Q: What does PW91 give for chalcopyrite CuBS2?
A: The theoretical band-gap energy is 1.8 eV.
Experiment gives it a band gap of 3.61 eV (powder, UV-Vis diffuse reflectance).